Computed values

[DFT-HSE06] Au3 Bi1 (#139): heat of formation = 0.08 eV/atom
[DFT-PBEsol] As4 Re1 Rh3 (#6): bulk modulus = 187 GPa
[DFT-PBEsol] Ag2 Co1 Ru2 (#160), spins up-up-down: density of states N(E) averaged over approximately EF ± 0.4 eV = 0.954 states/eV per atom, spin polarization near the Fermi level = -6.24 %, max. atomic spin moment ms = 1.514 Bohr magnetons, energy referenced to the solution from a parallel initial spin alignment = -1.481 meV per Co atom
[WC] Cu1 Ge1 La1 (#187), +1.5% biaxial strain in the (0001) plane (remark: without LO-TO splitting): highest-frequency Γ mode without LO–TO splitting = 223 1/cm
[DFT-HSE06] Mg3Hg4Se2Te5 (R3m), -1.6% uniaxial strain along [0001]: mean lateral strain ε_lat = 0.429 %
[AM05] Hf2 Mn1 Pt9 (#123): magnetic moment = 0.37 μB/atom
[MACE-MPA-0 (machine-learned potential)] Sc2Co3Ga (R-3m): lowest Γ-point phonon frequency excluding acoustic modes (imaginary reported as negative) = 94.25 1/cm
[DFT-r2SCAN] Ge2 V1 (#139): density of states N(E) averaged over approximately EF ± 0.2 eV = 0.409 states/eV per atom, Fermi-surface average of vF = 5.158 10⁵ m/s, arithmetic mean of the Voigt and Reuss shear moduli = 114.5 GPa, polycrystalline Young's modulus (Hill) = 271.7 GPa, elastic tensor component C11 = 231.3 GPa, elastic tensor component C12 = 122.2 GPa
[DFT-HSE06] chi-WCo3, +1.2% biaxial strain in the (0001) plane (remark: doubtful): cell volume per atom = 11.8 Å³/atom; vs measured: unstrained WCo3 (P63/mmc): volume = 11.69 Å³/atom (diffraction)
[DFT-PBEsol] Al2 Ga1 O6 Sc1 (#164), +3% uniaxial strain along [0001]: cell volume per atom = 10.1 Å³/atom
[DFT-PBEsol] Mn1 Na2 Se4 Sn1 (#82), +1.2% uniaxial strain along [001]: cell volume per atom = 28.3 Å³/atom
[DFT-r2SCAN] P4 Se3 Te1 Y8 (#44), at 2 GPa: computed band-gap energy = 0.00 eV
[rigid-ion Morse (force field)] Ge1 Mg2 O6 Zr1 (#146) (remark: without LO-TO splitting): highest-frequency Γ mode without LO–TO splitting = 884 1/cm
[r2SCAN+D3(BJ)] Br5 Lu2 (#11), -3% uniaxial strain along [010] (remark: doubtful: the average over energy may be far from the value at the Fermi level itself, and can even change the other way): density of states N(E) averaged over approximately EF ± 0.4 eV = 0.353 states/eV per atom
[HSE06+D3(BJ)] C2H6Cd (P21/c): computed band-gap energy = 4.90 eV
[optB88-vdW] ordered In0.5Al0.5Se (#166): cell volume per atom = 24.8 Å³/atom
[DFT-PBEsol] chalcopyrite CuAlS2 (#122), +1% biaxial strain in the (110) plane: cell volume per atom = 18.3 Å³/atom; vs measured: unstrained CuAlS2 (I-42d): volume = 18.57 Å³/atom (diffraction)
[DFT-r2SCAN] Hg1 Lu1 Sn2 (#129), on the lattice of LuGaSn2: ⟨dNN⟩ = 3.074 angstrom, mean bond length between the Hg site and its 12 nearest neighbours = 3.130 angstrom
[DFT-PBEsol] Ca1 Cr1 Rh2 (#123): cell volume per atom = 15.8 Å³/atom
[PET-MAD-S 1.6 (machine-learned potential)] In1 Ni3 S2 Sn1 (#166), -1.5% biaxial strain in the (0001) plane: cell volume per atom = 15.8 Å³/atom
[DFT-HSE06] Cu2ScInO4 (R-3m): bulk modulus = 143 GPa
[PET-OMat-S (machine-learned potential)] La9Ru2Sn3 (P-3m1): lowest Γ-point phonon frequency excluding acoustic modes (imaginary reported as negative) = 10.33 1/cm
[GW (G0W0 from LDA)] Pb1 Pd1 Zr1 (#216), on the lattice of TiPdPb: computed band-gap energy = 0.59 eV
[DFT-PBEsol] Au2 Cu2 In3 Sn1 (#25): volumetric mass density = 10.73 g/cc, ⟨dNN⟩ = 2.702 angstrom, length of lattice vector a = 3.587 angstrom, cell length b = 4.149 angstrom, lattice parameter c = 10.23 angstrom, mean bond length between the Cu site and its 9 nearest neighbours = 2.731 angstrom
[HSE06+D3] C4H20B4Cl2N2O6 (#2), +2.4% uniaxial strain along [010], other dimensions held: ⟨dNN⟩ = 1.153 angstrom, minimum first-shell coordination distance d_min of H = 0.981 angstrom, first-shell H bond distance (max.) = 1.089 angstrom
[DFT-PBEsol] Hf1 O4 Si1 (#65): cell volume per atom = 10.1 Å³/atom; vs measured: Hf1 O4 Si1 (I41/amd): volume = 10.73 Å³/atom (diffraction)
[DFT-HSE06] Ge1 O8 Sn4 Zn3 (#6), at 3 GPa: computed min. direct gap = 1.215 eV
[DFT-HSE06] Ge1 Mg1 Rb2 S4 (#121): cell volume per atom = 26.4 Å³/atom
[TASK] In3 Np1 (#221): max. atomic spin moment ms = 4.336 Bohr magnetons; vs measured: ordered moment = 1.5 μB (for Np, 4 K, Mössbauer spectroscopy)
[DFT-PBEsol] Ga5PSb4 (I-4), at 3 GPa: bulk modulus = 71 GPa
[DFT-PBEsol] Ni1 O1, freestanding sheet, on the lattice of SnO (remark: doubtful): ⟨dNN⟩ = 1.906 angstrom, geometric thickness (center to center of the outermost atoms) = 0.475 angstrom, mean bond length between the Ni site and its 4 nearest neighbours = 1.906 angstrom
[PET-MAD-S 1.6 (machine-learned potential)] Ba1 Pb2 S4 Sr1 (#10): arithmetic mean of the Voigt and Reuss shear moduli = 29.77 GPa, polycrystalline Young's modulus (Hill) = 74.61 GPa, ν (Hill average) = 0.253, longitudinal wave speed cL in a polycrystal = 4.021 km s⁻¹, polycrystalline shear wave velocity = 2.311 km s⁻¹, Debye temperature from elastic constants = 249.9 K